First-principles data

crystal, symmetry, case, theory, remark, result, experimental value
Al₂BGaN₄, "Pm, no. 6", -, GGA-PBEsol, -, electron band mass 0.34 m_0, -
C₂TaTi, "R3̄m, no. 166", under uniaxial strain of +2.4% in the [11̄00] direction, PET-OMAD-S (machine-learned potential), -, elastic strain energy 6.710 meV/atom; uniaxial stress σ (positive in tension) 8.765 GPa, -
O₄SiSn, "P3̄m1, no. 164", -, PBE0@PBE, -, theoretical E_g 4.27 eV, -
SiO₂ (silicon dioxide), "C222₁, no. 20", -2% (001) biaxial strain, HSE06@PBE, -, "theoretical direct gap E_g,dir 7.617 eV", "unstrained SiO2 (P42/mnm): optical gap = 8.75 eV (single crystal, 290 K, optical absorption threshold)"
TaTi3Si8, Pmm2, -, GGA-PBEsol, -, V/N 14.1 A^3/atom, -
WGeO4, Pmn21, -, CHGNet 0.3.0 (machine-learned potential), doubtful: it relaxed to a cell whose proportions differ from the given one's by over 8%; without LO-TO splitting, top zone-centre optical mode 728 1/cm, -
Li₁₆N₈Nb₂O, "R3̄, no. 148", -0.75% (112̄0) biaxial strain, GGA-PBE, -, elastic strain energy 0.620 meV/atom; mean in-plane stress (negative in compression) -1.305 GPa, -
HfZr2TiO8, C222, +3.6% biaxial strain in the (001) plane, SevenNet-0 (machine-learned potential), -, elastic strain energy 19.62 meV/atom; mean in-plane stress (negative in compression) 6.318 GPa, -